DFT results

Within HSE06, tetragonal AgMoZr2 in P4/mmm is found to have a lowest optical phonon at the zone centre (negative if imaginary) of 71.00 cm⁻¹. tetragonal Zn5CuIr2 in I4/mmm was studied in r2SCAN, where its phonon-limited resistivity at 300 K equals 16 μΩ cm. tetragonal WNb2 in I4/mmm was studied in r2SCAN+rVV10, where its calculated band gap equals 0.0 eV. Experiment gives In2Ge2O7 (C2/m) a band gap of 4.43 eV. Within HSE06, monoclinic indium germanate is found to have a calculated band gap of 3.9 eV. Cu2Sc2STe3 in C2 (+1% biaxial strain in the (100) plane) was studied in r2SCAN, where its longest distance from S to its first shell of neighbours equals 2.438 Å and its strain normal to the (100) plane equals -0.783 %. cubic NbAu3Te4 in P-43m was studied in PBEsol, where its elastic constant C44 equals 15.82 GPa, its Poisson's ratio (Hill average) equals 0.261, its longitudinal speed of sound in a polycrystal equals 2.562 km/s, its transverse speed of sound in a polycrystal equals 1.456 km/s and its elastic Debye temperature equals 155.6 K. Within r2SCAN+D3(BJ), triclinic I8Br3Cl in P1 is found to have a hole mass (harmonic mean over directions) of 2.196 m_e, a highest zone-centre vibration of the computed cell of 226.0 cm⁻¹ and an energy of mixing from I2Br and I2Cl in the P1 structure of 3.542 meV/atom. monoclinic Cs4SiGeS6 in Cm (at 2 GPa) was studied in SCAN, where its calculated smallest direct gap equals 2.993 eV. Within PBEsol, orthorhombic SnInAgTa in Pmmm is found to have a density of states within about 0.2 eV of the Fermi level of 0.630 states/eV per atom, a mean Fermi velocity of 4.428 10⁵ m/s, a shear modulus (Hill average) of 32.34 GPa, a Young's modulus (Hill average) of 88.92 GPa, a Drude plasma energy (mean over directions) of 5.415 eV and a resistivity times mean free path, ρλ (mean over directions) of 10.97 10⁻¹⁶ Ω m². Hg3ZnSe4 in I-42m was studied in Stillinger-Weber (force field), where its elastic constant C44 equals 25.03 GPa, its Poisson's ratio (Hill average) equals 0.332, its longitudinal speed of sound in a polycrystal equals 3.295 km/s, its transverse speed of sound in a polycrystal equals 1.653 km/s and its elastic Debye temperature equals 184.6 K. Experimentally, unstrained Ta2O5 (Amm2) has a band gap of 4.0 eV (powder, diffuse reflectance). Within DSH, orthorhombic tantalum(V) oxide in Cmmm (+1.5% shear strain between [001] and [100]) is found to have a calculated band gap of 4.7 eV. Within PET-MAD-S 1.6 (machine-learned potential), tetragonal W3Nb in P4_2/mmc is found to have a bulk modulus of 213 GPa. rhombohedral Cs3AsS3 in R3m was studied in r2SCAN, where its volume equals 36 Å³ per atom. monoclinic AlScB2N4 in Pm was studied in SevenNet-0 (machine-learned potential), where its volume equals 9 Å³ per atom. Within PBEsol, cubic AuBa2P in Fm-3m (-0.75% biaxial strain in the (111) plane) is found to have a lowest optical phonon at the zone centre (negative if imaginary) of 62.12 cm⁻¹. In the lab, SbO2 (Pna21) shows a band gap of 3.26 eV (powder, UV-vis absorption at room temperature). Within DD-RSH-CAM, β-antimony(III,V) oxide in C2/c is found to have a calculated band gap of 4.2 eV. Within PBEsol, tetragonal GaHf2Sb3 in P-4m2 (at 1.5 GPa) is found to have a lowest optical phonon at the zone centre (negative if imaginary) of 80.35 cm⁻¹. Within PBEsol+DMFT, orthorhombic PtCo2Ti in Cmmm is found to have a largest lasting moment of a d shell in the paramagnet of 0.439 μB, a largest instantaneous moment of a d shell of 1.594 μB and a mass enhancement of the quasiparticles of 1.736. tetragonal IrSc4Mg3 in P4/mmm was studied in BEEF-vdW, where its formation energy equals -0.3 eV per atom. Within LDA, trigonal Pb2SrS3 in P-3m1 (remark: doubtful: it includes the strain energy of another functional's geometry) is found to have a formation energy of -1.2 eV per atom. tetragonal Cd4S2SeTe in I-42m was studied in MACE-MPA-0 (machine-learned potential), where its elastic constant C44 equals 20.52 GPa, its Poisson's ratio (Hill average) equals 0.352, its longitudinal speed of sound in a polycrystal equals 3.489 km/s, its transverse speed of sound in a polycrystal equals 1.668 km/s and its elastic Debye temperature equals 180.6 K. hexagonal LuCsO2 in P6_3/mmc was studied in PBEsol, where its volume equals 17 Å³ per atom. Within HSE06, cubic MnCrNb2 in Fm-3m is found to have a volume of 14 Å³ per atom. triclinic AlTlHgSeTe3 in P1 was studied in PBEsol (remark: doubtful: the gap is so narrow that the bands may be inverted), where its electron effective mass equals 0.16 electron masses.